{"formula": "Sb4S3Te3", "sg": "C2/m", "xc": "PBE+D3(BJ)", "remark": "without LO-TO splitting", "maximum zone-center phonon frequency (no LO-TO splitting) [cm-1]": 246}
{"formula": "4H-SiC", "case": "at 3 GPa", "xc": "PBE", "remark": "without LO-TO splitting", "maximum zone-center phonon frequency (no LO-TO splitting) [cm-1]": 907, "measured": "SiC (3-layer polytype, F-43m) at ambient pressure: highest zone-centre phonon 795 cm⁻¹ (Raman)"}